Computed values

GGA-PBE predicts that MoW4 (No. 166) has a DOS near EF (about ±0.2 eV) of 0.454 states/eV per atom.
r²SCAN predicts that the (001) surface of LaNbO4 (I41/a) (11.7 Å film) has an ionisation energy of 7.16 eV.
GGA-PBEsol gives a (1 1 0) slab of cubic GaSb (13.0 Å thin film) an ionisation energy of 4.48 eV. When it is measured, the ionisation energy is 4.76 eV (single crystal, (110) face, photoelectric threshold).
MACE-MPA-0 (machine-learned potential) gives Si substituting for Bi (site 1 of 2) in Bi2RuScO6 (R3) (1 in 6) a substitutional energy of -1.52 eV.
r²SCAN gives a (1 0 0) slab of Rh2ThSi2 (No. 139) (6.1 Å thin film) a surface formation energy of 1.99 J m-2.
r2SCAN+D3(BJ) predicts that a two-dimensional (2D) nanosheet of Sn2Hf2S3Se5 (No. 8) (2L) (remark: doubtful) has an electron affinity (EA) of 5.19 eV.
GGA-PBEsol gives a neutral Li-on-Hf antisite in Li2HfMoO6 (R3) (40-atom cell) an average outward relaxation of the first-neighbor shell around the defect of 0.098 Å and a maximum displacement of a host atom from its unrelaxed position of 0.260 Å.
GGA-PBE predicts that a (1 0 0) slab of MgBe2Pb2S5 (No. 12) (19.3 Å thin film) has an ionisation energy of 5.34 eV.
HSE06@PBE gives a (11-20) slab of CuPt-ordered Ga2PAs (9.7 Å thin film) a calculated energy gap of 1.40 eV. Experiment gives bulk Ga2PAs (alloy, F-43m) a band gap of 2.0 eV (300 K).
r²SCAN gives a neutral native molybdenum interstitial in MoTaS2Te2 (No. 187) (24-atom supercell) a DOS near EF (about ±0.4 eV) of 0.555 states/eV per atom.
GGA-PBE gives a (0 1 0) slab of Pd2SiGe (No. 26) (12.3 Å thin film) an E_vac − EF of 4.27 eV.
GGA-PBEsol predicts that Al4GaScIn2O12 (No. 1) has a crystal density of 4.773 g/cm^3, an average nearest-neighbor distance of 1.831 Å, a lattice parameter along the a axis of 6.227 Å, a b of 6.481 Å, a c-axis lattice parameter of 6.628 Å and a Ga–neighbour distance averaged over the 6 closest atoms of 2.033 Å.
r²SCAN gives a neutral indium vacancy in InBiO3 (No. 155) (30-atom supercell) a calculated largest energy gap near the Fermi level of 1.239 eV and a calculated energy of the lowest unoccupied state relative to the highest occupied state of 0.000 eV.
LDA gives a two-dimensional (2D) nanosheet of GaS (No. 160) (1L nanosheet) an electron affinity (EA) of 4.04 eV.
r²SCAN predicts that a substitutional lead impurity at the indium site in AlInCdO4 (No. 160) (+1.5% biaxial strain in the (0001) plane (indexed on the ordered cell), 1 in 4) (remark: doubtful) has a net spin magnetization integrated over the cell of 0.125 μ_B and a maximum spin magnetic moment on a single atom of 0.033 μ_B.
MACE-MPA-0 (machine-learned potential) gives Y2O3 (No. 60) a G_VRH of 62.81 GPa and an E_Hill of 164.3 GPa. Experiment gives Y2O3 (Ia-3) a shear modulus of 66.3 GPa (single crystal, 295 K, Brillouin spectroscopy) and a Young's modulus of 170 GPa (ceramic).
GGA-PBE gives Fe4NiCo3 (No. 229) a lattice parameter along the a axis of 5.694 Å.
LDA predicts that PbSnGe2Se4 (No. 6) has a bulk modulus B0 of 40 GPa.
HSE03 predicts that a (11-20) slab of AlGaIn3P5 (No. 160) (4.0 Å thin film) has a calculated energy gap of 2.47 eV.
HSE06@PBE predicts that Mg3H4O5 (No. 164) has a calculated largest energy gap near the Fermi level of 5.845 eV and a calculated energy of the lowest unoccupied state relative to the highest occupied state of 5.845 eV.
PBE+D3(BJ) gives a two-dimensional (2D) nanosheet of ZrHf2S3Se3 (No. 8) (3L) an energy of cleavage of 0.44 J m-2.
PET-MAD-S 1.6 (machine-learned potential) gives LiSbTe2 (P-3m1) a bulk modulus B0 of 30 GPa.
GGA-PBEsol gives a (1 1 1) slab of NaTl-type CdLi (3.9 Å thin film) (remark: doubtful: it includes the strain energy of another functional's geometry) a surface formation energy of 0.58 J m-2.
r2SCAN+rVV10 predicts that a substitutional phosphorus impurity at the selenium site (site 1 of 4) in W3NbSe8 (No. 25) (12.5% P doping) has a DOS near EF (about ±0.4 eV) of 0.430 states/eV per atom.
GGA-PBEsol predicts that a substitutional oxygen impurity at the carbon site (site 1 of 3) in Ta4HfC5 (No. 166) (1-in-20 replacement) has a lattice parameter along the a axis of 3.163 Å, a c-axis lattice parameter of 38.66 Å, a mean dopant-site bond length (CN = 6) of 2.327 Å and a relative change in volume per atom of -0.021 %.
GLLB-SC gives a neutral selenium vacancy (site 4 of 4) in Mo3WS4Se4 (No. 6) (24-atom supercell) a calculated largest energy gap near the Fermi level of 0.593 eV and a calculated energy of the lowest unoccupied state relative to the highest occupied state of 0.593 eV.
WC predicts that MnBi (P63/mmc) has a DOS near EF (about ±0.4 eV) of 0.706 states/eV per atom, a spin polarisation in the vicinity of the Fermi level of -19.34 % and a maximum spin magnetic moment on a single atom of 3.107 μ_B. In experiments on it, the ordered moment is 3.9 μB (for Mn, at 5 K, by neutron diffraction, on a single crystal).
SevenNet-0 (machine-learned potential) predicts that a (11-20) slab of AlIn2P2As (No. 156) (8.3 Å thin film) has a surface formation energy of 0.54 J m-2.
r²SCAN gives Ta4BC (No. 124) a DOS near EF (about ±0.4 eV) of 0.415 states/eV per atom.
GGA-PBE gives Cd substituting for K in K2TaNbO6 (Fm-3m) (1 in 6) a lattice parameter along the a axis of 8.051 Å, a mean dopant-site bond length (CN = 12) of 2.821 Å and a relative change in volume per atom of -0.119 %.
MS2 gives GeSi4C (P3m1) (remark: doubtful: it includes the strain energy of another functional's geometry) a ΔHf of 0.39 eV atom⁻¹.
GGA-PBEsol predicts that a (1 0 0) slab of IrNbSi (No. 62) (9.6 Å thin film) has a DOS near EF (about ±0.2 eV) of 0.498 states/eV per atom.